First-principles data

monoclinic Zr₂TiHfO₂ [Pm], Pm atomic arrangement with 62% mixed pairs | r²SCAN | average volume per atom 14.9 Å³/atom
orthorhombic C₄H₁₀N₂O₄ [P2₁2₁2₁], under biaxial strain of -1% in the (001) plane | EV93 | calculated direct gap Eg,dir 4.918 eV; vs expt.: unstrained C4H10N2O4 (P212121): optical gap 5.1 eV (single crystal, UV-vis absorbance and diffuse reflectance edge)
tetragonal SnAg₂Mg [P4/mmm] | LDA (remark: doubtful) | mean magnitude of the group velocity on the Fermi surface 10.22 10⁵ m/s
triclinic NiZr₂Si [P1̄] | r²SCAN | average volume per atom 17.4 Å³/atom
monoclinic CoCaSr₂S₆ [P2₁/c], spin-polarized, FM | r²SCAN | largest atomic spin magnetic moment 1.095 μB
tetragonal PdRh₄La₂As₃ [P4̄m2] | GGA-PBEsol | average volume per atom 18.1 Å³/atom
tetragonal BeTe [P4₂/mnm] | PBEsol+SOC | calculated band gap 1.63 eV; vs expt.: BeTe (zincblende, F-43m): band gap 2.7 eV
tetragonal CuRu₂Co [P4/mmm] | rSCAN | DOS near EF (about ±0.2 eV) 1.204 states/eV per atom | mean magnitude of the group velocity on the Fermi surface 3.297 10⁵ m/s | spin polarization around the Fermi energy 0.47 % | largest atomic spin magnetic moment 1.363 μB
tetragonal USbBi [P4/nmm] | r²SCAN | DOS near EF (about ±0.4 eV) 1.001 states/eV per atom | largest atomic spin magnetic moment 2.299 μB
AuBiTe [C2/c], +2.4% biaxial strain in the (001) plane | PET-MAD-S 1.6+D3(BJ) (machine-learned potential) (remark: doubtful: it relaxed to a cell whose proportions differ from the given one's by over 8%) | average volume per atom 28.5 Å³/atom
LuNi2 Laves phase [Fd-3m] | r²SCAN | B0 143 GPa
orthorhombic Cu₂Rh₅ [Immm], uniaxially strained by +2.4% along [001] | r²SCAN | average volume per atom 13.3 Å³/atom
tetragonal ZnAuRhV [I4̄m2] | PET-OMat-S (machine-learned potential) | average volume per atom 14.8 Å³/atom
CrZn3Se4 [P-43m], spins alternating (001) planes | r2SCAN-L (remark: doubtful: it includes the strain energy of another functional's geometry) | energy difference ΔE relative to the ferromagnetically initialised solution 50.71 meV per Cr atom
triclinic BiSbS₄ [P1], P1 atomic arrangement with 50% mixed pairs | rev-vdW-DF2 | energy difference ΔE with respect to the Cm ordered configuration 1.259 meV/atom
tetragonal Ir₈Ru [I4/mmm], uniaxially strained by -3% along [100] | GGA-PBEsol | calculated band gap 0.00 eV
rhombohedral ZnLaGeI [R3̄m] | r2SCAN+D3(BJ) | average volume per atom 29.0 Å³/atom
monoclinic YLaRb₂O₄ [P2/m] | HSE06 | photon energy at which the absorption coefficient reaches 10 μm⁻¹ 5.617 eV | reflectance (589 nm) 8.654 % | refractive index at 589 nm 1.834 | imaginary part of the refractive index at 589 nm 0.000 | refractive index at 193 nm 2.196 | imaginary part of the refractive index at 193 nm 0.319
cubic AlCuCoTi [F4̄3m] | r²SCAN | DOS near EF (about ±0.2 eV) 0.857 states/eV per atom | mean magnitude of the group velocity on the Fermi surface 2.584 10⁵ m/s | shear modulus (VRH average) 72.66 GPa | Young's modulus (Voigt–Reuss–Hill average) 191.3 GPa | elastic stiffness constant C11 228.8 GPa | elastic stiffness constant C12 146.3 GPa
trigonal V₂Ta₂NiCo₆ [P3m1] | rMS-RPBEl | DOS near EF (about ±0.4 eV) 0.894 states/eV per atom
trigonal ZnPt₂Si₂ [P3̄m1], at a pressure of 8 GPa | rVV10 | average volume per atom 15.8 Å³/atom
trigonal Zn₂Cd₂SeTe₃ [P3m1] | MACE-MPA-0 (machine-learned potential) (remark: without LO-TO splitting) | maximum zone-center phonon frequency (no LO-TO splitting) 181 cm⁻¹
tetragonal AlNi₂Mg [P4/mmm] | GGA-PBEsol (remark: without LO-TO splitting) | maximum zone-center phonon frequency (no LO-TO splitting) 326 cm⁻¹
orthorhombic NbHf₃O₈ [Cmmm], uniaxially strained by +1% along [001] | HSE06 (remark: doubtful: a missing or small moment may come from starting with too little spin, or none) | DOS near EF (about ±0.4 eV) 0.257 states/eV per atom
trigonal Ga₂AlN₃ [P3̄m1] | r2SCAN+rVV10 | average volume per atom 15.3 Å³/atom
orthorhombic Al₅N₃O₃ [Pmm2] | SevenNet-l3i5 (machine-learned potential) | B0 130 GPa
cubic SrTlF₃ [Pm3̄m], cell parameters taken from TlYbF₃ | HSE06 (remark: doubtful: two programs disagree under PBEsol) | mean distance to the closest neighbouring atom 2.385 Å | average Sr-site bond length (6 nearest neighbors) 2.202 Å
cubic inverse perovskite Sr₃SiO | GGA-PBEsol (remark: without LO-TO splitting) | maximum zone-center phonon frequency (no LO-TO splitting) 289 cm⁻¹
tetragonal CuAg₅ [P4/mmm] | TM | DOS near EF (about ±0.2 eV) 0.272 states/eV per atom
GeP4S7 [P-3m1] | vdW-DF3-opt1 | average volume per atom 18.1 Å³/atom
Nb7Mo [P4/mmm] | r2SCAN+D3(BJ) | average volume per atom 17.4 Å³/atom
trigonal TiCaSeO₆ [P312], cell parameters taken from CaGeSeO₆ | DD-PBE0 | calculated direct gap Eg,dir 4.681 eV